With HSE06, we obtain for AgScZr2 (Pmm2) (remark: doubtful: it includes the strain energy of another functional's geometry) a ΔEf of -0.1 eV/atom.
With MS-PBEl, we obtain for Pb2 Se1 Sn2 Te3 (R3m) (remark: doubtful: it includes the strain energy of another functional's geometry) a ΔEf of -0.3 eV/atom.
With r2SCAN+D3(BJ), we obtain for Hf1 Pt1 Se8 Sn1 Ti1 (P2/m) a ΔEf of -0.9 eV/atom.
Calculations on Lu1 N4 Sc3 (P-6m2) with MS2 yield a ΔEf of -1.9 eV/atom.
Calculations on Br4 Cs2 O2 Os1 (C2/m) with WC yield a ΔEf of -1.3 eV/atom.
When ScZn (Pm-3m) is measured, the formation enthalpy is -0.4301 eV/atom (298 K, high-temperature direct synthesis calorimetry). Calculations on CsCl-type ScZn with LDA+SOC yield a ΔEf of -0.4 eV/atom.
Calculations on ordered Sr2Zn0.5Cd0.5 (Cmmm) with r2SCAN+SOC yield a ΔEf of -0.2 eV/atom.
Calculations on Ag1 Ga1 Zr1 (I4mm) with r2SCAN yield a ΔEf of -0.3 eV/atom.
With PET-MAD-S 1.6+D3(BJ) (machine-learned potential), we obtain for Ca4SeSF4 (Cmmm) a ΔEf of -3.5 eV/atom.
With optB88-vdW, we obtain for Ag1 Nb1 Ru3 Ti1 (Amm2) a ΔEf of -0.2 eV/atom.
Calculations on Ag2 Sc1 Se6 Sr2 Y1 (Cm) with PBEsol yield a ΔEf of -1.5 eV/atom.
Calculations on Al2 As3 In1 (P3m1) with r2SCAN yield a ΔEf of -0.5 eV/atom.
With r2SCAN+D3(BJ), we obtain for Be1 Ca1 H1 P1 (P3m1) (remark: doubtful: it includes the strain energy of another functional's geometry) a ΔEf of -0.9 eV/atom.
Calculations on BaSrLa2F10 (C2) with WC (remark: doubtful: it includes the strain energy of another functional's geometry) yield a ΔEf of -4.0 eV/atom.
Calculations on Ba1 Bi1 F1 Zn1 (P4/nmm) with r2SCAN yield a ΔEf of -1.9 eV/atom.
With HSE06, we obtain for Ge2 Ir1 La1 Pt1 (I-4m2) a ΔEf of -0.9 eV/atom.
Calculations on C1 N2 Ti1 V2 (Cm) with rev-vdW-DF2 (remark: doubtful: it includes the strain energy of another functional's geometry) yield a ΔEf of -1.1 eV/atom.
Calculations on ordered In0.2Ga0.8As (R3m) with r2SCAN+SOC (remark: doubtful: it includes the strain energy of another functional's geometry) yield a ΔEf of -0.4 eV/atom.
Calculations on Ag2 F6 Rb1 Rh1 (R-3) with WC yield a ΔEf of -1.6 eV/atom.
Calculations on La3CuN3 (P4/mmm) with vdW-DF yield a ΔEf of -1.3 eV/atom.
Calculations on Au1 Pd1 Rh1 Zr1 (Pmmm) with LDA yield a ΔEf of -0.8 eV/atom.
With r2SCAN+D3(BJ), we obtain for Al4 Cl4 S1 Se3 (P3m1) a ΔEf of -1.4 eV/atom.
With MACE-MPA-0 (machine-learned potential), we obtain for La1 O1 Sc1 Te2 (P4/nmm) a ΔEf of -2.1 eV/atom.
Calculations on CoGa2Se4 (I-42m) with r2SCAN yield a ΔEf of -0.6 eV/atom.
With PET-OMAD-S+D3(BJ) (machine-learned potential), we obtain for Ga2 Se1 Si1 (I-42d) a ΔEf of -0.2 eV/atom.
With BEEF-vdW, we obtain for HfPd2Cu (P4/mmm) a ΔEf of -0.5 eV/atom.
With PBEsol, we obtain for Au4 K1 Rb1 Te4 Tl2 (C2/m) a ΔEf of -0.4 eV/atom.
Calculations on Ag3 Ca6 Cu1 Mg2 (I4mm) with PET-OMat-S (machine-learned potential) yield a ΔEf of -0.2 eV/atom.
With MACE-MPA-0 (machine-learned potential), we obtain for Al5 Co2 Cu1 (Pm) a ΔEf of -0.3 eV/atom.
Calculations on Ge7 S5 Se1 Te1 (R3m) with r2SCAN (remark: doubtful: it includes the strain energy of another functional's geometry) yield a ΔEf of -0.1 eV/atom.
Calculations on Au1 Ga2 La1 Zn1 (I-4m2) with vdW-DF-cx yield a ΔEf of -0.6 eV/atom.
With LDA, we obtain for Ge2 Nb1 Ta2 Zr1 (P4mm) a ΔEf of -0.5 eV/atom.